Computed values

Compound; Space group; experimental value; Functional; Remark; Result
Cs3CuF6; #12; -; HSE06 hybrid DFT; -; calculated Eg (direct) 4.23 eV
CsCaTiCl6; #5; -; HSE06 hybrid DFT; -; calculated Eg (direct) 2.79 eV
K2PaS3; #12; -; HSE06 hybrid DFT; -; calculated Eg (direct) 2.38 eV
C12H19BO4; #2; -; HSE06 hybrid DFT; -; "calculated Eg (direct) 4.48 eV; calculated band gap in the presence of spin-orbit coupling 4.48 eV"
ZnTiAs2O6; #8; -; HSE06 hybrid DFT; -; "calculated Eg (direct) 4.34 eV; calculated band gap in the presence of spin-orbit coupling 4.15 eV"
CaCoNp2N4; Cmcm; -; HSE06 hybrid DFT; -; calculated Eg (direct) 0.17 eV
C28H36S2; #2; -; HSE06 hybrid DFT; -; "calculated Eg (direct) 3.58 eV; calculated band gap in the presence of spin-orbit coupling 3.46 eV"
C10H15N3O2; P2/c; -; HSE06 hybrid DFT; -; "calculated Eg (direct) 2.27 eV; calculated band gap in the presence of spin-orbit coupling 2.27 eV"
CaS2O3·6H2O; #2; -; HSE06 hybrid DFT; -; "calculated Eg (direct) 5.79 eV; calculated band gap in the presence of spin-orbit coupling 5.76 eV"
C11H14N4O7; P-1; -; HSE06 hybrid DFT; -; "calculated Eg (direct) 2.89 eV; calculated band gap in the presence of spin-orbit coupling 2.81 eV"
coesite (SiO2); -; SiO2 (P42/mnm): optical gap 8.75 eV (single crystal, 290 K, optical absorption threshold); GW (G0W0@r²SCAN); -; "calculated Eg (direct) 9.75 eV; Z factor at the valence band edge 0.82; Z(CBM) 0.87"
KOH·H2O; P21/c; -; HSE06 hybrid DFT; -; "calculated Eg (direct) 6.32 eV; calculated band gap in the presence of spin-orbit coupling 6.29 eV"
Rb2Li2US4; #12; -; HSE06 hybrid DFT; -; calculated Eg (direct) 2.89 eV
SrCaMnTiO6; #28; -; HSE06 hybrid DFT; -; calculated Eg (direct) 2.04 eV
Zn(BH4)2; #98; -; r2SCAN meta-GGA; -; calculated Eg (direct) 5.65 eV
SnIr2S5; #10; -; HSE06 hybrid DFT; -; "calculated Eg (direct) 1.86 eV; calculated band gap in the presence of spin-orbit coupling 1.77 eV; calculated minimum vertical band gap in the presence of SOC 1.88 eV"
Sc2Ti2O7; C2/m; -; GW (G0W0@r²SCAN); -; "calculated Eg (direct) 6.08 eV; Z factor at the valence band edge 0.75; Z(CBM) 0.75"
BaHoFe4O7; #1; -; HSE06 hybrid DFT; 4f levels left out; calculated Eg (direct) 2.22 eV
CaZn2MnF8; #82; -; HSE06 hybrid DFT; -; calculated Eg (direct) 5.40 eV
Ca2NiTe4O10Cl2; P-1; -; HSE06 hybrid DFT; -; "calculated Eg (direct) 4.54 eV; calculated band gap in the presence of spin-orbit coupling 4.37 eV"
BaGdCuFeO5; #99; -; HSE06 hybrid DFT; -; calculated Eg (direct) 3.22 eV
KLiPtCl6; P312; -; r²SCAN+rVV10; -; "calculated Eg (direct) 2.39 eV; calculated band gap in the presence of spin-orbit coupling 2.21 eV"
NaAuNpTe3; #63; -; HSE06 hybrid DFT; -; calculated Eg (direct) 1.15 eV
ordered RbI0.75Cl0.25; #65; -; HSE06 hybrid DFT; -; "calculated Eg (direct) 4.81 eV; calculated band gap in the presence of spin-orbit coupling 4.52 eV; calculated minimum vertical band gap in the presence of SOC 4.52 eV"